First-principles data

Q: What does DFT-PBEsol give for LaCuC2 in Cmcm, no. 63?
A: The wavenumber of the lowest-lying optical phonon at the Brillouin zone centre (negative if imaginary) is -200.6 cm-1.

Measurements on unstrained AuSn (P63/mmc) find a volume of 22.35 Å³/atom (diffraction).
Q: What does PET-OMat-S (machine-learned potential) give for delta-AuSn in P6_3/mmc, no. 194 (biaxial ε∥ = -2.4%, (0001) plane)?
A: The average volume per atom is 23.2 Å³ per atom.

Q: What does hybrid DFT (HSE06) give for Au3NbTe4 in P-43m (-3% biaxial strain in the (110) plane)?
A: The calculated minimum direct energy gap is 1.682 eV.

Task: estimate the hybrid DFT (HSE06) result for ScGaAl2N4 in Cmmm, no. 65 (uniaxial strain ∥ [100]: -0.75%).
Answer: lattice constant a 5.894 Å, b-axis length 8.430 Å, lattice constant c 2.991 Å, calculated density 5.021 g/cm^3, mean distance to the closest neighbouring atom 2.083 Å and d_min(Al–first shell) 2.100 Å

Task: estimate the r2SCAN+rVV10 result for NiPd2Pt3Sb6 in R-3, no. 148.
Answer: DOS within ~0.4 eV of EF 0.478 states/eV per atom and ΔH_mix relative to NiPtSb2 (P-3m1) and PdPtSb2 (P-3m1) 12.76 meV/atom

Task: estimate the DFT-PBEsol result for CdBeSSe in P3m1.
Answer: hole conductivity effective mass (directional harmonic mean) 0.367 m₀, Hill-averaged shear modulus GH 23.44 GPa, VRH-averaged elastic modulus E 62.79 GPa, elastic modulus C11 90.51 GPa and elastic modulus C12 44.18 GPa

Q: What does hybrid DFT (HSE06) give for BaTa2As2O11 in R-3m (+1.2% biaxial strain in the (11-20) plane)?
A: The calculated minimum direct energy gap is 4.379 eV.

Q: What does DFT-PBEsol give for BaCaOSe in P6_3mc, no. 186?
A: The elastic modulus C33 is 63.39 GPa, the elastic modulus C44 is 24.01 GPa, the Poisson's ratio (Voigt–Reuss–Hill average) is 0.332, the longitudinal sound velocity vl (polycrystalline) is 4.121 km/s, the aggregate shear-wave velocity VS is 2.067 km/s and the elastic-constant Debye temperature TD is 230.9 K.